We ran revPBE on beta-Co(111) surface (slab thickness = 12.0 Å) and found that its net magnetic moment is 1.66 μB per atom.

When TiPtSi$_{2}$(100) surface (Pmn2$_{1}$) (slab thickness = 6.0 Å) is calculated with LDA, the density of states within about 0.2 eV of the Fermi level is 0.626 states/eV per atom.

When the (010) surface of FePdNi (Imm2) (7.0 Å film) is calculated with BLYP, the net magnetic moment is 1.34 μB per atom.

When the (010) surface of TaNbP2 (Imm2) (10.0 Å film) is calculated with HSE06, the work function is 4.91 eV.

We ran PBE+D3 on Bi$_{2}$CdS$_{4}$ (I-42d) and found that its formation energy is -0.49 eV per atom.

We ran PBE on Sn$_{2}$SSe(11-20) surface (R-3m) (slab thickness = 8.4 Å) and found that its computed smallest direct gap is 1.066 eV.

When Sc (Fm-3m) is calculated with PET-MAD-S 1.6 (machine-learned potential), the volume is 25.4 Å³ per atom. In the lab, it shows a volume of 23.41 Å³/atom (diffraction).

When ZrPtSi$_{2}$ (Pmn2$_{1}$) is calculated with r²SCAN (remark: doubtful: it includes the strain energy of another functional's geometry), the formation energy is -0.73 eV per atom.

When chalcopyrite CuInSe$_{2}$(110) surface (slab thickness = 4.1 Å) is calculated with PBEsol, the ionization potential is 5.32 eV. Measurements on CuInSe2 (I-42d) find an ionisation energy of 5.65 eV (single crystal, (011) face, photoelectron spectroscopy).

We ran MACE-MPA-0 (machine-learned potential) on rocksalt BaO (Fm-3m) and found that its bulk modulus is 64 GPa. In experiments on BaO (Fm-3m), the bulk modulus is 69 GPa (NaCl type).

We ran HSEsol on Si(111) surface (12.6 Å thick hydrogen-passivated film) and found that its computed smallest direct gap is 2.415 eV. Measurements on Si (Fd-3m) find a smallest direct gap of 3.29 eV (at 300 K, by electroreflectance, on a single crystal).

When a neutral Ta vacancy (site 3 of 3) in Ta3Al5 (P4/mmm) (32-atom cell, Al-rich) is calculated with MACE-MPA-0 (machine-learned potential), the formation energy is 0.40 eV.

We ran PBE on Li$_{2}$Mg$_{4}$GaAg (P4/mmm) and found that its computed band gap is 0.00 eV.

When CdHgZr$_{2}$P$_{3}$Cl$_{3}$ (Cm) is calculated with PBE+D3(BJ), the hole mass (harmonic mean over directions) is 0.649 m_e and the highest zone-centre vibration of the computed cell is 350.0 cm⁻¹.

We ran HSE06 on the (010) surface of In3P2Sb (Imm2) (12.9 Å film) and found that its electron affinity is 3.81 eV.

We ran PBEsol on TiNb2N3 (Cmcm) (remark: without LO-TO splitting) and found that its highest zone-center phonon frequency is 693 cm⁻¹.